compound & symmetry & case & measured & theory & result \\
\hline
Zn$_3$Mg$_4$O$_7$ & R-3m & - & - & PBEsol & a-axis lattice constant 3.003 Å; c 51.17 Å; ρ 5.055 g/cc; mean nearest-neighbour distance 2.109 Å; shortest O nearest-neighbour distance 2.099 Å; distance from oxygen to the furthest atom in its first coordination sphere 2.140 Å \\
hexagonal diamond Sn & P6$_3$/mmc & started as P63/mmc & Sn (I41/amd): volume = 27.05 Å³/atom (diffraction) & r2SCAN & volume per atom 35 A^3/atom \\